DFT results

When K<sub>2</sub>O<sub>6</sub>WZr (P4/mmm) (pressure: 12 GPa) is calculated with GGA-PBEsol, the mean atomic volume is 12 Å3/atom.

When GaMgO<sub>4</sub>Sc (R3m) (+1.5% uniaxial deformation along [0001]) is calculated with GGA-PBE, the mean atomic volume is 12 Å3/atom.

We ran DFT-LDA on Co<sub>3</sub>Fe<sub>4</sub>Pd (Im-3m) (-1.5% uniaxial deformation along [111]) and found that its net spin moment is 2.0 μB/atom.

When F<sub>3</sub>O<sub>4</sub>PSn<sub>3</sub> (R3) (ε<sub>biax</sub> = +0.5% in the (0001) plane) is calculated with HSE06@PBE, the calculated E<sub>gap</sub> is 4.9 eV. Measurements on F3O4PSn3 (R3) find an optical gap of 4.31 eV (at room temperature, by diffuse reflectance, on a powder).

We ran r²SCAN+rVV10 on a 2D slab of ordered GeSe<sub>0.5</sub>Te<sub>0.5</sub> (uniaxial strain of -1% in the sheet plane, transverse to the shortest primitive vector) and found that its CBM depth below vacuum is 3.6 eV.

We ran GGA-PBEsol on Al<sub>7</sub>GaN<sub>4</sub>P<sub>4</sub> (Pm) (pressure: 6 GPa) and found that its longest P bond length in the first coordination shell is 2.413 Å and its dilatation ΔV/V is -4.588 %.

When rhombohedral Bi (R-3m) (-0.5% biaxial strain in the (0001) plane) is calculated with vdW-DF, the mean atomic volume is 41 Å3/atom. In experiments on unstrained Bi (R-3m), the volume is 35.07 Å³/atom (78 K, diffraction).

We ran SevenNet-l3i5 (machine-learned potential) on NiO (R-3m) and found that its arithmetic mean of the Voigt and Reuss shear moduli is 81.65 GPa, its VRH Young's modulus is 209.1 GPa, its isotropic Poisson ratio (VRH) is 0.281, its longitudinal wave velocity of the polycrystalline aggregate is 6.378 km/s, its speed of sound (shear waves, polycrystal) is 3.521 km/s and its elastic-constant Debye temperature T<sub>D</sub> is 553.1 K. When it is measured, the shear modulus is 90.5 GPa (trigonal, single crystal, 296 K, Hill average from single-crystal constants, ultrasonic pulse), the Young's modulus is 231.9 GPa (single crystal, 298 K, Voigt-Reuss-Hill average of measured pseudocubic elastic constants), the Poisson's ratio is 0.28 (single crystal, 298 K, Voigt-Reuss-Hill average of measured pseudocubic elastic constants), the longitudinal speed of sound is 6.58 km/s (trigonal, single crystal, 296 K, Hill average from single-crystal constants, ultrasonic pulse), the transverse speed of sound is 3.614 km/s (trigonal, single crystal, 300 K, Hill average from single-crystal constants, ultrasonic pulse) and the Debye temperature is 579.2 K (trigonal, single crystal, 296 K, from elastic constants, ultrasonic pulse).

When HfWO5 (Pm) is calculated with LAK, the calculated E<sub>gap</sub> is 1.0 eV.

When KNaF2 (R-3m) is calculated with WC, the calculated direct gap E<sub>g</sub>,dir is 6.169 eV.

We ran DFT-LDA on MnNiPdPt (Pmmm) and found that its net spin moment is 1.2 μB/atom.

We ran MACE-MPA-0+D3(BJ) (machine-learned potential) on lanthanum lutetium oxide (C2/m) and found that its arithmetic mean of the Voigt and Reuss shear moduli is 41.66 GPa, its VRH Young's modulus is 112.9 GPa, its isotropic Poisson ratio (VRH) is 0.355, its longitudinal wave velocity of the polycrystalline aggregate is 4.722 km/s, its speed of sound (shear waves, polycrystal) is 2.238 km/s and its elastic-constant Debye temperature T<sub>D</sub> is 307.8 K.

We ran MACE-MPA-0 (machine-learned potential) on Hf2ZrGeS8 (R3m) and found that its formation enthalpy is -1.0 eV atom⁻¹.

When NRhRu<sub>3</sub> (Pm-3m) is calculated with DFT-LDA, the calculated density is 11.53 g/cm3, the average nearest-neighbour interatomic distance is 2.126 Å, the unit cell dimension a is 3.926 Å and the average nearest-neighbor distance at the 2-coordinate Ru site is 1.963 Å.

When Li2CoCl4 (Cmmm) (+1.5% uniaxial strain along [010]) is calculated with GGA-PBEsol, the unit cell dimension a is 7.179 Å, the lattice constant b is 10.20 Å, the lattice constant c is 3.449 Å, the calculated density is 2.823 g/cm3, the average nearest-neighbour interatomic distance is 2.430 Å and the distance from cobalt to the closest atom in its first coordination shell is 2.393 Å. When Li2CoCl4 (low temperature orthorhombic, Cmmm) is measured, a = 7.139, b = 10.19, c = 3.594 Å (3.5 K, neutron powder diffraction, on the paper's own axes).

We ran GGA-PBE on CN<sub>3</sub>Nb<sub>3</sub>Ta (R3m) and found that its unit cell dimension a is 3.142 Å, its lattice constant c is 30.75 Å, its calculated density is 9.733 g/cm3 and its average nearest-neighbour interatomic distance is 2.196 Å.